With GGA-PBE, we obtain for monoclinic ordered Hf<sub>0.75</sub>Zr<sub>0.25</sub>N (space group C2/m, #12) ((010) biaxial strain, ε = -2%) an atomic volume of 11.5 Å^3/atom. With PET-OMAD-S (machine-learned potential), we obtain for monoclinic Sn<sub>6</sub>SiC<sub>5</sub> (space group Cm, #8) an E<sub>form</sub> of 0.88 eV atom⁻¹. Calculations on orthorhombic tin mercury zinc sulfide SnHg<sub>2</sub>Zn<sub>2</sub>S<sub>5</sub> (space group Imm2, #44) with r²SCAN yield an effective mass of electrons of 0.39 m₀. With RPBE, we obtain for Sc2Al3In3O12 (space group R3) (remark: doubtful: it includes the strain energy of another functional's geometry) an E<sub>form</sub> of -2.35 eV atom⁻¹. With GGA-PBE, we obtain for trigonal intermetallic MnFePtNi<sub>9</sub> (space group P3m1, #156) a DOS near E<sub>F</sub> (about ±0.4 eV) of 1.092 states/eV per atom, a spin polarisation near the Fermi level of -37.99 % and a largest local magnetic moment (spin contribution) of 3.247 μ_B. Calculations on monoclinic hafnium zirconium titanium oxide HfZr<sub>2</sub>TiO<sub>8</sub> (space group Pm, #6) with GGA-PBEsol yield a shortest O nearest-neighbour distance of 1.800 Å and a longest O–neighbour distance in the first coordination sphere of 2.164 Å. With LDA, we obtain for zinc-blende GaN (space group F-43m) (+3% uniaxial strain along [111]) a mean clamped-ion dielectric constant of 6.377. In experiments on unstrained GaN (zinc blende, F-43m), the electronic permittivity is 5.35 (single crystal, 300 K). With HSE06@PBE, we obtain for Bi2CdS4 (space group I-42d) a calculated energy band gap of 1.51 eV. Calculations on tetragonal intermetallic PdCo<sub>2</sub>MnNi<sub>4</sub> (space group P-4m2, #115) with LDA (VWN) yield a net magnetic moment μ of 1.06 Bohr magnetons per atom. Calculations on orthorhombic ScCuOTe (space group Pmm2, #25) with SevenNet-l3i5 (machine-learned potential) yield a Voigt–Reuss–Hill shear modulus of 21.61 GPa, an E<sub>Hill</sub> of 56.72 GPa, an isotropic Poisson ratio (VRH) of 0.312, a v<sub>L</sub> (polycrystal) of 3.809 km s⁻¹, a v<sub>t</sub> (polycrystal) of 1.991 km s⁻¹ and a Debye temperature from elastic constants of 247.7 K. Calculations on MnPtGe (space group P63/mmc) (spins ferromagnetic) with GGA-PBE yield an E<sub>form</sub> of -0.29 eV atom⁻¹. Calculations on hexagonal Li<sub>8</sub>GeO<sub>6</sub> (space group P6<sub>3</sub>cm, #185) with LDA yield a unit-cell parameter a of 5.386 Å, a cell length c of 10.51 Å, a density ρ of 2.821 g/cc, a mean nearest-neighbour (NN) spacing of 1.852 Å, a shortest O nearest-neighbour distance of 1.743 Å and a longest O–neighbour distance in the first coordination sphere of 2.182 Å. Experimentally, it has a = 5.501, c = 10.722 Å (diffraction). Calculations on Ni6GaAl (space group P4/mmm) (at 1.5 GPa) with GGA-PBEsol yield a net magnetic moment μ of 0.17 Bohr magnetons per atom. Calculations on ZrWC (space group P3m1) (-0.75% biaxial strain in the (11-20) plane) with CHGNet 0.3.0 (machine-learned potential) yield a strain energy E<sub>s</sub> of 1.204 meV atom⁻¹ and a mean in-plane stress σ<sub>∥</sub> (positive = tensile) of -1.811 GPa. Calculations on rock-salt LiCl (space group Fm-3m) with GGA-PBE (remark: doubtful) yield a hole effective mass (harmonic mean over directions) of 1.188 m₀. With optB88-vdW, we obtain for orthorhombic silicon (space group Cmcm, #63) an atomic volume of 17.0 Å^3/atom. In the lab, Si (Fd-3m) shows a volume of 20.02 Å³/atom (298 K, diffraction).